First-principles data

HSE12s gives MnCrVTi (P4mm, no. 99) a theoretical bandgap energy of 0.00 eV.

HSE06 predicts that a TaSi2C3(110) slab (Cmc2_1, no. 36) (thickness t = 14.8 Å) has a theoretical bandgap energy of 0.00 eV.

HSE06 gives Mg2Ra2SbPH2 (Pm, no. 6) a theoretical bandgap energy of 2.19 eV.

mTASK predicts that CdBeSSe (P3m1, no. 156) has a theoretical bandgap energy of 2.81 eV.

r2SCAN gives AgCuPd6Ca8 (Fmm2, no. 42) a theoretical bandgap energy of 0.00 eV.

r2SCAN predicts that a Ni4Sr2GeSi(10-10) slab (P-3m1, no. 164) (thickness t = 3.5 Å) has a theoretical bandgap energy of 0.00 eV.

HISS+SOC gives a CdSbSe2I(100) slab (C2/m, no. 12) (thickness t = 13.5 Å) a theoretical bandgap energy of 1.38 eV.

WC predicts that ScY3O6 (R-3, no. 148) has a theoretical bandgap energy of 4.55 eV.

HISS+SOC gives a Zn3Ni2Hf2(001) slab (C2/m, no. 12) (thickness t = 11.6 Å) a theoretical bandgap energy of 0.00 eV.

HISS predicts that a PdSr2(100) slab (I4/mcm, no. 140) (thickness t = 7.4 Å) has a theoretical bandgap energy of 0.00 eV.

PBEsol predicts that PtRhGe2 (Pmn2_1, no. 31) has a theoretical bandgap energy of 0.00 eV.

rev-vdW-DF2 predicts that AuAgO2 (P2_1/m, no. 11) has a theoretical bandgap energy of 0.00 eV.

PBEsol+DMFT gives Al7Nb5Ta (R3m, no. 160) a theoretical bandgap energy of 0.00 eV.

r2SCAN predicts that a Ti2C(11-20) slab (P-3m1, no. 164) (thickness t = 9.1 Å) has a theoretical bandgap energy of 0.00 eV.

HSE06 gives a Zr3YC2S2(11-20) slab (P3m1, no. 156) (thickness t = 5.2 Å) a theoretical bandgap energy of 0.00 eV.

HSE06 gives a Pd5Te(010) slab (C2/m, no. 12) (thickness t = 11.9 Å) a theoretical bandgap energy of 0.00 eV. Experimentally, bulk Pd5Te (phase not stated) has a band gap of 0 eV (a metal, no gap).

r2SCAN+D3(BJ) predicts that an OsK2Cs2O4(010) slab (C2/m, no. 12) (thickness t = 6.4 Å) has a theoretical bandgap energy of 0.55 eV.

HSE06 predicts that a Ti2CAs(11-20) slab (R-3m, no. 166) (thickness t = 7.9 Å) has a theoretical bandgap energy of 0.00 eV.

LDA gives NaScAs2O7 (C2) a theoretical bandgap energy of 3.65 eV.

HISS+SOC predicts that the (100) surface of LaZnSi (I-4m2) (4.2 Å film) has a theoretical bandgap energy of 0.26 eV.

LDA gives Zn3V2O8 (R-3m) a theoretical bandgap energy of 2.72 eV. In experiments on Zn3V2O8 (Cmce), the band gap is 2.96 eV (powder, UV-vis absorption edge with integrating sphere).

HSE06 predicts that an Al4Cu2Ag(100) slab (I4mm, no. 107) (thickness t = 5.5 Å) has a theoretical bandgap energy of 0.00 eV.

HSE06 predicts that a VCsSe2(001) slab (C2/c, no. 15) (thickness t = 10.6 Å) has a theoretical bandgap energy of 1.49 eV.

GW (G₀W₀@HSE06) predicts that AgPt2S3 (P-3m1, no. 164) has a theoretical bandgap energy of 0.60 eV.